Ru3GaC (space group Pm-3m), in the Co3GaC lattice / GGA-PBEsol / density of states N(E) averaged over approximately E_F ± 0.2 eV 0.731 states/eV per atom / G_Hill 281.1 GPa / Young's modulus (Voigt–Reuss–Hill average) 744.2 GPa / C11 1280 GPa / C12 416.0 GPa / C44 209.4 GPa
Sc5SeS4 (space group Immm) / DFT-LDA / density of states N(E) averaged over approximately E_F ± 0.2 eV 0.505 states/eV per atom
VReSe3Te (space group Pm), -3% equibiaxial strain in (001) / DFT-LDA / density of states N(E) averaged over approximately E_F ± 0.2 eV 0.412 states/eV per atom
Ta3PdAu2 (space group P4/mmm), on the lattice of Ta3PdPt2 / SOGGA11 / density of states N(E) averaged over approximately E_F ± 0.2 eV 0.602 states/eV per atom
L10 CoPt (space group P4/mmm), +3% equibiaxial strain in (001) / rSCAN / density of states N(E) averaged over approximately E_F ± 0.2 eV 0.896 states/eV per atom / average v_F 3.890 10⁵ m/s / spin polarization near the Fermi level -69.09 % / largest atomic spin magnetic moment 2.183 μB / strain energy 23.48 meV/atom / avg. in-plane stress (+ = tension) 8.656 GPa [experiment: CoPt (P4/mmm): ordered moment 1.7 μB (for Co, on a powder)]
Pd4Ag2Au3 (space group Immm) / DFT-LDA / density of states N(E) averaged over approximately E_F ± 0.2 eV 0.528 states/eV per atom
LaPb (space group Pm-3m), in the LaIn lattice / WC / density of states N(E) averaged over approximately E_F ± 0.2 eV 1.392 states/eV per atom / average v_F 3.985 10⁵ m/s / C11 8.47 GPa / C12 94.84 GPa / C44 0.69 GPa
Fe2ZrSn2 (space group I4/mmm) / GGA-PBEsol (remark: doubtful) / density of states N(E) averaged over approximately E_F ± 0.2 eV 0.787 states/eV per atom
Mg3La3Pt2Ag (space group P-62m) / SCAN / density of states N(E) averaged over approximately E_F ± 0.2 eV 0.727 states/eV per atom
Co3Pd2Si5 (space group P4/mmm) / DFT-LDA / density of states N(E) averaged over approximately E_F ± 0.2 eV 0.730 states/eV per atom
Zr2WCo3AlGe2 (space group Pm) / HSE / density of states N(E) averaged over approximately E_F ± 0.2 eV 0.308 states/eV per atom / spin polarization near the Fermi level 6.57 % / largest atomic spin magnetic moment 1.798 μB
CoNiSe3 (space group R-3) / LAK / density of states N(E) averaged over approximately E_F ± 0.2 eV 0.711 states/eV per atom
CrPt4Au3 (space group I4/mmm), in the CrPt4Cu3 lattice / BEEF-vdW / density of states N(E) averaged over approximately E_F ± 0.2 eV 0.594 states/eV per atom / spin polarization near the Fermi level 31.83 % / largest atomic spin magnetic moment 2.430 μB
Pt2Ni3Ge4 (space group P3m1) / r²SCAN / density of states N(E) averaged over approximately E_F ± 0.2 eV 0.452 states/eV per atom / G_Hill 50.21 GPa / Young's modulus (Voigt–Reuss–Hill average) 136.6 GPa / C11 222.3 GPa / C12 134.5 GPa / C13 123.7 GPa
MgIr2Pb2 (space group Pmmn), on the lattice of MgIr2Sn2 / r²SCAN / density of states N(E) averaged over approximately E_F ± 0.2 eV 0.392 states/eV per atom
NpFe2Si2 (space group I4/mmm), +1.5% equibiaxial strain in (001) / PBEsol+SOC (remark: doubtful) / density of states N(E) averaged over approximately E_F ± 0.2 eV 1.652 states/eV per atom / largest atomic spin magnetic moment 0.033 μB